Computed values

NiAl [R-3m, No. 166] (started as CuPt type) was studied in PET-OMAD-S (machine-learned potential), where its shear modulus (Hill average) equals 60.82 GPa, its Young's modulus (Hill average) equals 159.0 GPa, its elastic constant C11 equals 218.2 GPa, its elastic constant C12 equals 95.52 GPa, its elastic constant C13 equals 70.97 GPa and its elastic constant C33 equals 335.1 GPa. Measurements on NiAl (Pm-3m) find a shear modulus of 71.5 GPa (polycrystal, 295 K). Measurements on NiAl (Pm-3m) find a Young's modulus of 183.1 GPa (ultrasonic pulse-echo).

Within DFT (PBE), Nb₅C₂N₃ [R-3m, No. 166] is found to have a shear modulus (Hill average) of 147.7 GPa, a Young's modulus (Hill average) of 379.6 GPa, an elastic constant C11 of 497.0 GPa, an elastic constant C12 of 190.1 GPa, an elastic constant C13 of 207.9 GPa and an elastic constant C33 of 440.8 GPa.